DFT results

r²SCAN+rVV10 gives Ba2NpS6 [P42/nmc] a hole effective mass in the ab plane of 1.4 m_e and a hole effective mass along [001] of 6.8 m_e.
r²SCAN+rVV10 predicts that tetragonal Cs3Ag2Br2Cl3 [I4/mmm, #139] has an electron DOS mass m_de of 0.36 m_e, a N_c at 300 K of 5.5e+18 cm⁻³, a ΔE to next CB of 0.46 eV, a hole eff. mass of 1.0 m_e, an effective hole mass for density of states calculations of 3.3 m_e and an effective DOS N_v (T = 300 K) of 1.5e+20 cm⁻³.
r²SCAN gives triclinic CuAu4Si [P-1, #2] a Cu 3d partial density of states at the Fermi level per eV per Cu atom of 0.094, an Au 5d partial density of states at the Fermi level per eV per Au atom of 0.080 and a Si 3p partial density of states at the Fermi level per eV per Si atom of 0.38.
r²SCAN+rVV10 predicts that monoclinic GeIr2Se5 [P2/m, #10] has a Bader volume averaged over Ge sites of 15.6 Å³, a Bader volume averaged over Ir sites of 17.6 Å³ and a Bader volume averaged over Se sites of 24.0 Å³.
r²SCAN gives YZn3Ga [I4mm] an incompressibility of 87 GPa.
r²SCAN+rVV10 predicts that monoclinic C11H14N2O4S [P2_1, #4] has a hole eff. mass (3° from a) of 2.5 m_e, a m_h* along b of 11 m_e and a hole effective mass at 3° from the c* axis of 25 m_e.
r²SCAN gives orthorhombic Y7PdS5 [Cmcm, #63] an average Bader charge of Y of 1.60 e, an average Bader charge of Pd of -2.68 e and an average Bader charge of S of -1.71 e.
r²SCAN predicts that La3FeIn3Ge2 [P-62m] has a calculated energy band gap of 0.00 eV.
r²SCAN predicts that orthorhombic CaCuScTe2Se [Cmcm, #63] has an electron band mass of 0.65 m_e.
r²SCAN+rVV10 predicts that hexagonal ordered In0.25Al0.75Te [P6_3mc, #186] has a pressure derivative of the band gap of -189 meV/GPa, a calculated dE_g/d ln V of 4.15 eV, a calculated hydrostatic deformation potential of the lowest direct gap (dE/d ln V) of -0.10 eV and a K of 21.9 GPa.
r²SCAN+rVV10 predicts that tetragonal B5H9 [I4mm, #107] has a Bader volume averaged over B sites of 6.4 Å³ and a Bader volume averaged over H sites of 10.6 Å³.
r²SCAN gives orthorhombic Hf2Co2In [Immm, #71] a plasma energy of 3.41 eV, a √⟨v_F²⟩ of 3.74 ×10⁵ m/s, a figure of merit ρ_0λ of 17.7 ×10⁻¹⁶ Ω m², a smallest principal plasma frequency of 2.72 eV, a largest principal value of ω_p of 3.83 eV and a ρ × λ (best axis) of 14.5 ×10⁻¹⁶ Ω m².
r²SCAN gives orthorhombic NbAuZnGa [Pmmm, #47] a DOS at the Fermi level (SOC included) of 0.36 per eV per atom.
r²SCAN gives ZrAgAl [Pnma] an electric field gradient V_zz at Al of 1.33 ×10²¹ V/m², an asymmetry parameter η of the Al EFG tensor of 0.04, a magnitude of the Al quadrupole coupling constant of 4.71 MHz and a highest pure quadrupole resonance frequency of aluminum of 1.41 MHz.
r²SCAN predicts that cubic URh3B [Pm-3m, #221] has a wavelength of the dip in reflectivity of 530 nm and a dip reflectivity R_dip of 47 %.
r²SCAN+U gives monoclinic CdNiF5 [C2/c, #15] a total magnetic moment per atom of 0.00 μB per atom.
r²SCAN predicts that orthorhombic Y5MgAu6 [Immm, #71] has an average Bader charge of Y of 1.75 e, an average Bader charge of Mg of 1.52 e and an average Bader charge of Au of -1.71 e.
r²SCAN+rVV10 gives tetragonal BiF5 [I4/m, #87] a Pugh ratio (K/G) of 1.43, a longitudinal sound velocity of 3.15 km/s, a shear sound velocity of 1.90 km/s, a v_m of 2.10 km/s, a θ_D of 259 K and a minimum phonon thermal conductivity of 0.66 W m-1 K-1.
r²SCAN gives tetragonal Mg3Pd12Pt [P4/mmm, #123] an unscreened plasma energy of the conduction electrons of 4.50 eV, a lowest bare plasma energy over all polarisations of 3.81 eV, a plasmonic FOM (−Re ε/Im ε) at 633 nm of 0.74, a total solar absorptance of an opaque surface of 30 %, a visible light transmittance of a 10 nm film of 27 % and a hyperbolic bandwidth of 0.00 eV.
r²SCAN+U gives monoclinic Li3CoMn2O6 [C2, #5] a maximum spin moment within an atomic sphere of 3.34 μ_B.
r²SCAN+U gives triclinic CoMn2O4 [P1, #1] a total magnetic moment per atom of 0.00 μB per atom. In the lab, CoMn2O4 (spinel) shows a saturation moment per atom of 0.014 μB (4 K).
r²SCAN predicts that tetragonal Ac3O4I [P4/mmm, #123] has an electron band mass of 0.39 m_e.
r²SCAN+rVV10 predicts that tetragonal K2PdBr4 [P4/mmm, #123] has a valence-band separation E_v1 − E_v2 of 0.00 eV.
r²SCAN predicts that verneite (Na2Ca3Al2F14) has a closest Al–F contact distance of 1.79 Å, a closest Na–F contact distance of 2.19 Å and a closest Ca–F contact distance of 2.31 Å.
r²SCAN+rVV10 gives triclinic C13H16O2 [P-1, #2] a hole effective mass m_h* at 29° to the [1−11] axis of 3.3 m_e, a hole effective mass m_h* at 21° to the [110] axis of 5.1 m_e and a hole effective mass m_h* at 11° to the [1−1−1] axis of 9.2 m_e.
r²SCAN+rVV10 predicts that triclinic Tl2GeOS2 [P-1, #2] has a closest Ge–O contact distance of 1.83 Å, a closest Ge–S contact distance of 2.16 Å and a closest Tl–S contact distance of 2.98 Å.
r²SCAN+rVV10 gives Rb3Bi2ZrTe6 [C2/m] a formation energy from the elements of -0.85 eV per atom.
r²SCAN gives trigonal VMoP2 [P-3m1, #164] a formation energy from the elements of -0.79 eV per atom.
r²SCAN predicts that trigonal Cs3Mg2HgF9 [P-3m1, #164] has an electron DOS mass m_de of 0.89 m_e, a N_c at 300 K of 2.1e+19 cm⁻³, a ΔE to next CB of 4.67 eV, a hole eff. mass of 6.6 m_e, an effective hole mass for density of states calculations of 15 m_e and an effective DOS N_v (T = 300 K) of 1.5e+21 cm⁻³.
r²SCAN gives tetragonal Ba2YHO3 [P4/nmm, #129] a valence-band separation E_v1 − E_v2 of 0.00 eV.
r²SCAN predicts that C15 UOs2 has a mean atomic volume of 17.7 Å³/atom. In the lab, UOs2 (Fd-3m) shows a volume of 17.68 Å³/atom (diffraction).
r²SCAN+rVV10 predicts that triclinic C6H4N3Cl [P-1, #2] has a pressure derivative of the band gap of -40.3 meV/GPa, a calculated dE_g/d ln V of 0.59 eV, a calculated hydrostatic deformation potential of the lowest direct gap (dE/d ln V) of 0.50 eV and a K of 14.7 GPa.